Calculated properties

Q: What does PET-OMAD-S (machine-learned potential) give for PdRhAs (space group P-62m, #189)?
A: The second-order elastic constant C44 is 62.33 GPa, the polycrystalline Poisson's ratio ν (Hill average) is 0.379, the polycrystalline longitudinal sound velocity is 4.825 km s⁻¹, the transverse elastic wave velocity in the polycrystal is 2.128 km s⁻¹ and the Debye temperature from elastic wave velocities is 292.4 K.

Q: What does DFT-HSE06 give for tetragonal TiCaO3 perovskite?
A: The calculated energy band gap is 3.82 eV.
In experiments on TiCaO3 (Pnma), the band gap is 3.5 eV (approximate value).

Q: What does DFT-r2SCAN give for Pb2SiO4 (space group Pnma) (at 7.5 GPa)?
A: The first-shell O bond distance (max.) is 1.640 Å and the relative change in volume ΔV/V_0 is -10.62 %.

Q: What does DFT-r2SCAN give for AlIn7N8 (space group Cm, #8) (at 8 GPa)?
A: The calculated energy band gap is 0.51 eV.

Task: estimate the BEEF-vdW result for Al4Hf2Y (space group I4/mmm, #139) (biaxial ε_∥ = -0.8%, (001) plane) (remark: doubtful: the average over energy may be far from the value at the Fermi level itself, and can even change the other way).
Answer: average DOS within approximately ±0.2 eV of the Fermi level 0.777 states/eV per atom

Task: estimate the HSE06+D3(BJ) result for C6H4Br2O2S (space group Pc, #7).
Answer: calculated E_g^dir 4.203 eV and m_h* (harmonic average over directions) 4.306 m_0

Q: What does r²SCAN+SOC give for GaInLu4N2 (space group P-6m2, #187) (using the Y4InGaN2 cell parameters)?
A: The average DOS within approximately ±0.2 eV of the Fermi level is 0.469 states/eV per atom.

Q: What does DFT-r2SCAN give for trirutile Ta2NiO6?
A: The maximum local spin moment is 1.676 μ_B and the median photon energy of the optical transitions is 6.809 eV.
Experiment gives Ta2NiO6 (P42/mnm) an ordered moment of 1.6 μB (for Ni, 1.5 K, neutron powder diffraction).

Q: What does DFT-r2SCAN give for MgLaIrGe2 (space group I-4m2) (+3.6% uniaxial strain along [001])?
A: The average DOS within approximately ±0.2 eV of the Fermi level is 0.435 states/eV per atom, the E(ε) − E(0) is 10.39 meV per atom and the longitudinal stress in uniaxial tension (+) or compression (−) is 4.564 GPa.

Task: estimate the DFT-PBEsol result for Ga3BP4 (space group I-42m, #121) (at 12 GPa).
Answer: m_h* (harmonic average over directions) 0.260 m_0

Task: estimate the rev-vdW-DF2 result for MoWSn2Se8 (space group P3m1, #156) (+4.5% shear, axes [0001] and [1-100]).
Answer: mean NN distance 2.641 Å, shortest Se–neighbor distance in the first coordination shell 2.590 Å and first-shell Se bond distance (max.) 2.794 Å

Q: What does DFT-HSE06 give for BiInNaCs (space group R3m, #160)?
A: The calculated energy band gap is 0.70 eV.